Calculated properties

With HSE06, we obtain for Zn4S3O (P3m1) a calculated electronic band gap of 2.0 eV.
With r²SCAN, we obtain for rutile VO2 (AFM, alternating (101) planes) a density of states N(E) averaged over approximately E_F ± 0.4 eV of 0.592 states/eV per atom and a highest spin magnetic moment among all atomic sites of 0.860 μB.
With PBE, we obtain for In2PSb (R3m) (at 4 GPa) a V/N of 29 Å3/atom.
Calculations on B2 YZn with PBE (remark: doubtful) yield a mean carrier speed at the Fermi energy of 2.886 10⁵ m/s.
Calculations on CaPbSn2O6 (#123) with HSE06@PBE yield a calculated electronic band gap of 3.4 eV.
Calculations on BaAlSiH (#156) (+3% (10-10) biaxial strain) with PBEsol+D3(BJ) yield a total energy per atom referenced to zero strain of 11.84 meV/atom and an average in-plane stress (tensile positive) of 3.058 GPa.
Calculations on MgLaLuO4 (I4mm) (at 9 GPa) with PBEsol yield a hole conductivity effective mass (directional harmonic mean) of 2.421 m_e.
With PBE, we obtain for high-temperature clinoenstatite (MgSiO3) (C2/c) (-1% biaxial strain in the (010) plane) a total energy per atom referenced to zero strain of 1.796 meV/atom and an average in-plane stress (tensile positive) of -2.486 GPa.
With PBE, we obtain for ScTlSe2 (R-3m) (-1.2% uniaxial strain along [0001]) a total energy per atom referenced to zero strain of 0.801 meV/atom and a σ_uniaxial (tensile > 0) of -0.798 GPa.
Calculations on Ta4WMo3N8 (C2/m) (+0.75% biaxial strain in the (010) plane) with PBEsol yield a density of states N(E) averaged over approximately E_F ± 0.4 eV of 0.404 states/eV per atom, a total energy per atom referenced to zero strain of 2.498 meV/atom and an average in-plane stress (tensile positive) of 5.191 GPa.
Calculations on MgZn2O3 (#119) (+1% (100) biaxial strain) with PBE+D3(BJ) yield a calculated electronic band gap of 1.4 eV. Experimentally, MgZn2O3 (alloy, P63mc) has a band gap of 3.99 eV (film, optical transmission).
Calculations on Pb2SnTiO6 (P4mm) with AM05 yield a m_e* of 0.51 m_e.